First-principles data

Q: What does r²SCAN give for a manganese dopant on a magnesium site (Mn_Mg) in wurtzite-derived Mg2PN3 (1-in-16 replacement)?
A: The net spin magnetic moment per cell is 5 μB and the max. atomic spin moment ms is 4.132 μB.

Task: estimate the PBEsol result for the (11-20) surface of Co4NiCu2 [R-3m] (3.7 Å film).
Answer: ⟨dNN⟩ 2.320 Å, film thickness measured between the outermost atomic centers 2.424 Å and minimum distance between any two atoms 2.216 Å

Task: estimate the r2SCAN+rVV10 result for CdIn4As4Se (11-20) [No. 160] (8.6 Å thick layer).
Answer: calculated energy band gap 1.2 eV

Task: estimate the PBEsol result for a (0001)-oriented surface of Mg-In compound Mg7In2 [No. 162] (7.8 Å thick layer).
Answer: average DOS within approximately ±0.2 eV of the Fermi level 0.539 states/eV per atom

Task: estimate the vdW-DF3-opt2 result for the (11-20) surface of PdGaO2 [R-3m] (5.9 Å film).
Answer: electron affinity 5.1 eV

Q: What does TASK give for a (001)-oriented surface of Ti-Ta-Sn compound TiTaSn [No. 139] (7.3 Å thick layer)?
A: The average DOS within approximately ±0.2 eV of the Fermi level is 0.633 states/eV per atom.

Q: What does revM11 give for an arsenic dopant on an oxygen site (As_O) (site 2 of 7) in triclinic Mg2V2O7 (3.57% As doping) (remark: doubtful)?
A: The calculated maximum bandgap in the neighbourhood of the Fermi energy is 7.367 eV.

Task: estimate the HSE06 result for a neutral missing copper atom (v_Cu) (site 2 of 11) in copper antimonide Cu11Sb3 [No. 6] (supercell of 28 atoms).
Answer: average DOS within approximately ±0.4 eV of the Fermi level 0.206 states/eV per atom

Task: estimate the HISS result for Na2Nb2Se3S (11-20) [No. 156] (8.7 Å thick layer).
Answer: calculated energy band gap 1.0 eV

Q: What does mBEEF give for an antimony dopant on a silicon site (Sb_Si) (next to 3 Hf and 6 Pt) in hafnium platinum silicide Hf3Pt4Si4 [No. 12] (1-in-12 replacement)?
A: The average DOS within approximately ±0.4 eV of the Fermi level is 0.304 states/eV per atom.

Task: estimate the r²SCAN result for the Sc-Ni-Ga compound ScNiGa2 [No. 63].
Answer: atomic volume 15 Å³ per atom
In the lab, it shows a volume of 15.59 Å³/atom (diffraction).

Task: estimate the PBEsol result for a neutral missing silver atom (v_Ag) (site 4 of 4) in Ag-Ga-Sn compound Ag9Ga2Sn [No. 123] (supercell of 24 atoms) (remark: doubtful).
Answer: average DOS within approximately ±0.4 eV of the Fermi level 0.353 states/eV per atom